{"compound": "trigonal ordered Ga0.5In0.5P0.5Sb0.5", "space_group": "P3m1", "method": "DFT-LDA", "theoretical band gap [eV]": 0.00}
{"compound": "tetragonal HfZr2CN2 (110) surface", "space_group": "I4mm", "system": "t_film = 4.6 Å", "method": "DFT-LDA", "theoretical band gap [eV]": 0.00}
{"compound": "rocksalt MgS (001) surface", "space_group": "Fm-3m", "system": "t_film = 7.8 Å", "method": "HSE06@PBE", "theoretical band gap [eV]": 3.84}
{"compound": "orthorhombic PAsO4", "space_group": "Pnma", "method": "PBE+D3(BJ)", "theoretical band gap [eV]": 4.62}
{"compound": "monoclinic PtPdTe4 (001) surface", "space_group": "P21/c", "system": "t_film = 13.3 Å", "method": "GGA-PBEsol", "theoretical band gap [eV]": 0.00}
{"compound": "HfSnS2Se2", "system": "two-dimensional structure", "method": "vdW-DF-C09", "theoretical band gap [eV]": 0.00}
{"compound": "GaAl2Bi3", "space_group": "Imm2", "system": "(010) surface, 20.2 Å film", "method": "r²SCAN", "theoretical band gap [eV]": 0.24}
{"compound": "hexagonal close-packed Lu (0001) surface", "system": "t_film = 5.5 Å", "method": "GGA-PBEsol", "theoretical band gap [eV]": 0.00, "experiment": "bulk Lu (P63/mmc): band gap 0 eV (a metal, no gap)"}
{"compound": "Ge3SSeTe", "space_group": "P3m1", "system": "(11-20) surface, 5.9 Å film", "method": "HSE", "theoretical band gap [eV]": 0.86}
{"compound": "CdSe", "system": "slab model of the (110) surface, ca. 9 Å thick", "method": "HSE06@PBE", "theoretical band gap [eV]": 2.15}
{"compound": "rhombohedral CdPSe3", "space_group": "R-3", "system": "two-dimensional structure, 1 monolayer", "method": "rev-vdW-DF2", "theoretical band gap [eV]": 1.28, "experiment": "bulk CdPSe3 (R-3): band gap 2.29 eV"}
{"compound": "tetragonal YOF", "method": "revTPSS", "theoretical band gap [eV]": 5.09, "experiment": "YOF (R-3m): band gap 7.2 eV (powder)"}
{"compound": "cubic Ag2O", "space_group": "Pn-3m", "system": "(111) surface, 11.1 Å film", "method": "HSE", "theoretical band gap [eV]": 1.41, "experiment": "bulk Ag2O (Pn-3m): band gap 1.2 eV"}
{"compound": "In3Al2BP3Sb3", "space_group": "P31m", "method": "MS2", "theoretical band gap [eV]": 0.81}
{"compound": "ScS", "system": "slab model of the (001) surface, thickness ≈ 8 Å, Y substituted for the outermost Sc", "method": "GGA-PBEsol", "theoretical band gap [eV]": 0.00}
{"compound": "CsGaSe3", "space_group": "P21/c", "system": "(010) surface, 12.8 Å film", "method": "DFT-LDA", "theoretical band gap [eV]": 1.75, "experiment": "CsGaSe3 (P21/c): optical gap 2.17 eV (at an unstated temperature, by diffuse reflectance, on a powder)"}